Calculated properties

We ran DFT-LDA on orthorhombic ordered Ge0.25Si0.75C in Pmm2 (at 1 GPa) and found that its theoretical energy band gap is 0.00 eV.

When tetragonal Sr2PbTiO6 in P4mm is calculated with GGA-PBE, the unit-cell edge length a is 3.913 Å, the lattice constant c is 9.851 Å, the ρ is 5.793 g/cc, the average nearest-neighbor distance is 2.103 Å and the minimum first-shell distance around Sr is 2.521 Å.

When monoclinic YInAlN3 in P2_1 (strained +2.4% in shear between [100] and [010]) is calculated with GGA-PBE (remark: doubtful), the hole effective mass (harmonic mean over directions) is 1.892 m_0.

When orthorhombic CaMnB3O7 in Cmme is calculated with r²SCAN, the total magnetic moment per atom is 0.33 μB/atom.

We ran DFT-LDA on HfTiSi4 in Amm2 and found that its DOS within ~0.2 eV of EF is 0.241 states/eV per atom.

We ran GGA-PBE on orthorhombic GaAlSbBi in Pmm2 and found that its bulk modulus B is 42 GPa.

When cubic BaTiO3 is calculated with r²SCAN, the atomic volume is 12.9 Å³/atom. Experimentally, it has a volume of 12.86 Å³/atom (diffraction).

When ZrSi in Cmcm is calculated with GGA-PBEsol, the ΔEf is -0.53 eV/atom. Measurements on ZrSi (FeB type, Pnma) find a formation enthalpy of -37 kcal/mol, or -0.802 eV/atom (298 K).

We ran MACE-MPA-0 (machine-learned potential) on tetragonal RuNiSi4 in P4/mmm (remark: doubtful: it relaxed to a cell whose proportions differ from the given one's by over 8%) and found that its bulk modulus B is 168 GPa.

When a free-standing 2D crystal of TaMoS2Se2 (biaxial strain ε∥ = +0.5%) is calculated with GGA-PBEsol, the workfunction is 5.66 eV.

When CuO2 in Fd-3m is calculated with GGA-PBEsol, the DOS within ~0.4 eV of EF is 0.798 states/eV per atom, the spin polarization near the Fermi level is 59.72 % and the largest atomic spin magnetic moment is 0.307 μ_B.

We ran GGA-PBE on monoclinic Cs2BiVO4 in C2 and found that its atomic volume is 25.5 Å³/atom.